First-principles data

Within HLE16, SrGaAlS4 in #125 is found to have a calculated minimum direct band gap of 3.536 eV.
Within MN15-L, Al5P3As2 in #160 is found to have a calculated minimum direct band gap of 2.737 eV.
Ag2CuSn in #123 (same cell size and shape as Pd2CuSn) was studied in HISS+SOC, where its calculated bandgap energy equals 0.00 eV.
Within DFT (PBEsol), K2Ca2PAs in P4mm is found to have an electron effective mass of 0.26 m0.
Cs2NaAlCl6 in #225 was studied in TPSSh, where its calculated bandgap energy equals 5.32 eV.
In3GaTeSe2S in #8 was studied in HSE06+D3(BJ), where its atomic volume equals 27.8 Å³/atom.
Within WC, Ga2AlN3 in #119 (uniaxially strained by +0.8% along [110]) is found to have a calculated bandgap energy of 2.41 eV. Experiment gives Ga2AlN3 (alloy, P63mc) a band gap of 4.09 eV (film, photoluminescence peak).
AlInNb2O8 in #8 was studied in HSE06 hybrid DFT (remark: doubtful: it includes the strain energy of another functional's geometry), where its alloy formation enthalpy from the C2/m parent compounds AlNbO4 and InNbO4 equals 50.70 meV atom⁻¹.